Computed values

layered Li2MnO3 (C2/m)
functional: r²SCAN+U
cell volume per atom: 8.2 Å³/atom
lab value: volume = 8.24 Å³/atom (diffraction)

Ba2SeO5 (Pnma)
functional: r2SCAN
modulus of rigidity: 35 GPa
E-modulus: 90 GPa

Cd3Al2Se6 (R3)
functional: r2SCAN
net magnetic moment μ: 0.00 Bohr magnetons per atom

BaRh2Cu (R3m)
functional: r2SCAN
bulk modulus K: 78 GPa

rhombohedral GeTe
functional: r2SCAN
cell volume per atom: 28.0 Å³/atom
lab value: GeTe (Fm-3m): volume = 27.27 Å³/atom (diffraction)

FeIr3 (Pm-3m), (110) slab
functional: r2SCAN
surface energy σ: 2.66 J m-2

CuMnO2 (C2/m)
functional: r²SCAN+U+rVV10
formation energy: -1.50 eV per atom

TaMn3 (P3m1), (10-11) slab
functional: r2SCAN
surface energy σ: 2.46 J m-2

wurtzite LaN (P63mc)
functional: HSE06
calculated direct band gap: 2.34 eV

Ba2MnTe3 (Pnma)
functional: r²SCANh
largest site-resolved magnetic moment: 4.43 Bohr magnetons
saturation magnetisation μ_0M_s: 0.00 T
energy of the lowest non-ferromagnetic order relative to the ferromagnetic state: -23 meV per magnetic atom

OsPS (P21/c)
functional: r²SCAN+rVV10
formation energy: -0.58 eV per atom

rhodonite (MnSiO3) (P-1)
functional: r²SCAN+U
modulus of rigidity: 45 GPa
E-modulus: 118 GPa